According to rMS-RPBEl, tetragonal Hf2TaNbC4 (I4/mmm) has a density of states within about 0.2 eV of the Fermi level of 0.284 states/eV per atom.

At the r²SCAN+D3(BJ) level, 3R-TaS2 (R3m) (-2% axial strain in the [0001] direction) (remark: without LO-TO splitting) shows a highest zone-center phonon of 411 cm⁻¹. Experimentally, unstrained TaS2 (2H, P63/mmc) has a highest zone-centre phonon of 404 cm⁻¹ (single crystal, 300 K, Raman spectroscopy).

At the r²SCAN level, orthorhombic CaPtPb2O6 (Cmmm) shows a volume of 14.1 Å³ per atom.

According to HSE06, trigonal CaZn7O8 (P3m1) (+1.5% (10-10) biaxial strain) has a computed band gap of 2.73 eV.

According to PBEsol, Ir2SnPb3 (Pn-3m) (+1.5% shear strain between [001] and [110]) has a lowest optical phonon at the zone centre (negative if imaginary) of 47.66 cm⁻¹.

At the HSE03 level, cubic V2MoMn (F-43m) shows a computed band gap of 0.00 eV.

At the rVV10 level, rhombohedral Hg2SeTe (R3m) shows a lowest optical phonon at the zone centre (negative if imaginary) of -41.32 cm⁻¹.

According to QSGW, CsRbCa2AsSb (P4mm) has a computed band gap of 2.66 eV.